γ-caesium lead iodide / HSE06 hybrid DFT / formation energy: -1.15 eV atom⁻¹; vs observed: formation enthalpy -538.9 kJ/mol, or -1.117 eV/atom (solution calorimetry in DMSO)
delafossite silver gallium oxide (space group R-3m) / HSE06 hybrid DFT / calculated energy gap: 2.03 eV; vs observed: band gap 2.5 eV (3-layer polytype, powder, diffuse reflectance)
Bi12SiO20 (bismuth silicon oxide) (space group I23), on the r2SCAN structure / G₀W₀@r2SCAN / calculated energy gap: 3.83 eV; vs observed: band gap 3.2 eV (single crystal)
FeSi-type manganese monosilicide / GGA-PBEsol / cell volume per atom: 11.2 Å³ per atom; vs observed: volume 11.82 Å³/atom (diffraction)
bcc tantalum metal / vdW-DF3-opt2 / bulk modulus: 205 GPa; vs observed: bulk modulus 196 GPa (single crystal, 298 K, ultrasonic pulse superposition)
AuCl3 (gold trichloride) (space group P21/c) / r2SCANh / lattice constant a: 6.733 Å / length of lattice vector b: 11.158 Å / c: 6.568 Å / angle between the a and c axes: 113.90 degrees; vs observed: a = 6.57, b = 11.04, c = 6.44 Å (X-ray cell quoted from Acta Cryst. 11, on the paper's own axes)
C15 HfCo2 (space group Fd-3m) / HSE06 hybrid DFT / m_spin(Hf): 0.33 Bohr magnetons / m_spin(Co): 2.02 Bohr magnetons
ReCl3 (rhenium(III) chloride) (space group R-3m) / HSE06, corrected for spin-orbit coupling (remark: it relaxed far from the starting structure) / calculated energy gap: 1.74 eV
Pt3Ta (space group P21/m) / r2SCAN+D4 / formation energy: -0.77 eV atom⁻¹
As2Mn2Sr (space group P-3m1) / r2SCAN meta-GGA (remark: in its own antiferromagnetic order) / magnetization M: 0.00 μB/atom
LiMnPO4 (space group Pnma) / revPBE / m_spin(Mn): 4.19 Bohr magnetons; vs observed: ordered moment 5.2 μB (olivine, for Mn, neutron diffraction)
orthorhombic calcium tin oxide / PBE+D3 / cell volume per atom: 12.5 Å³ per atom; vs observed: volume 12.42 Å³/atom (diffraction)
D023 ZrAl3 (space group I4/mmm) / r2SCAN meta-GGA / lattice constant a: 4.002 Å / c: 17.236 Å; vs observed: a = 4.007, c = 17.286 Å (D0_23)
Ba3InS4Cl (space group I4/mcm), on the r2SCAN+rVV10 structure / G₀W₀@HSE06 / calculated energy gap: 4.75 eV
marcasite FeTe2 (space group Pnnm) / BLYP / cell volume per atom: 23.1 Å³ per atom; vs observed: volume 21.44 Å³/atom (diffraction)
A15 V3Si (space group Pm-3n) / GGA-PBE / m_spin(V): 0.00 Bohr magnetons
Heusler Co2SnTi / GGA-PBE / m_spin(Co): 1.07 Bohr magnetons / m_spin(Ti): 0.04 Bohr magnetons; vs observed: ordered moment 1.03 μB (for Co, Moment per Co)
BaFe12O19 (space group P63/mmc) / HSE06 hybrid DFT / magnetization M: 0.62 μB/atom; vs observed: saturation moment per atom 0.625 μB (M-type hexaferrite, low temperature)
C2NiY (space group Amm2) / revPBE / lattice constant a: 3.637 Å / length of lattice vector b: 4.537 Å / c: 6.037 Å; vs observed: a = 3.572, b = 4.507, c = 6.032 Å (single crystal, 320 K, single-crystal X-ray diffraction, on the paper's own axes)
Pt2Tm (space group Fd-3m) / BLYP / lattice constant a: 7.771 Å; vs observed: a = 7.556 Å (diffraction)
CsCu2I3 (space group Cmcm) / r2SCAN+D4 / calculated energy gap: 2.38 eV
hexagonal chromium monohydride / SCAN / formation energy: 0.05 eV atom⁻¹; vs observed: formation enthalpy -6 kJ/mol, or -0.031 eV/atom (298 to 423 K)
Na6Si3OS8 (space group P21/c) / HSE06 hybrid DFT / lattice constant a: 6.845 Å / length of lattice vector b: 14.407 Å / c: 17.605 Å / angle between the a and c axes: 111.52 degrees
cubic cadmium(II) fluoride / BLYP / lattice constant a: 5.533 Å; vs observed: a = 5.39 Å (cF12)